{"compound": "InSc3N4", "space_group": "C2/m", "system": "under biaxial strain of +2.25% in the (001) plane, other dimensions fixed", "method": "DFT-PBE", "hole effective mass m_h* harmonically averaged over directions [mₑ]": 0.540, "strain energy [meV atom⁻¹]": 15.58, "half-trace of the in-plane stress tensor (compression negative) [GPa]": 9.061}
{"compound": "AlGa2ScN4", "space_group": "Pm", "method": "revPBE", "remark": "doubtful", "hole effective mass m_h* harmonically averaged over directions [mₑ]": 0.604}
{"compound": "tetragonal copper tetraiodomercurate", "method": "DFT (LDA)", "remark": "doubtful: the gap is so narrow that the bands may be inverted", "hole effective mass m_h* harmonically averaged over directions [mₑ]": 0.308}
{"compound": "rhodochrosite (MnCO3)", "space_group": "R-3c", "method": "DFT-PBEsol", "remark": "doubtful", "hole effective mass m_h* harmonically averaged over directions [mₑ]": 3.132}
{"compound": "B6P (boron subphosphide)", "space_group": "R-3m", "method": "GLLB-SC", "hole effective mass m_h* harmonically averaged over directions [mₑ]": 0.603}
{"compound": "CdZn2Te3", "space_group": "P3m1", "system": "-2% uniaxial strain along [1-100]", "method": "PBEsol+D3", "hole effective mass m_h* harmonically averaged over directions [mₑ]": 0.161}
{"compound": "delafossite copper aluminum dioxide", "space_group": "R-3m", "system": "under biaxial strain of +1.6% in the (0001) plane, other dimensions fixed", "expt.": "unstrained CuAlO2 (delafossite 3R, R-3m): hole mass 0.6 m_e (single crystal, in the basal plane, 300 K, ARPES)", "method": "WC", "remark": "doubtful", "hole effective mass m_h* harmonically averaged over directions [mₑ]": 1.750}
{"compound": "pre-perovskite lead(II) titanate", "method": "DFT-PBE", "hole effective mass m_h* harmonically averaged over directions [mₑ]": 1.214}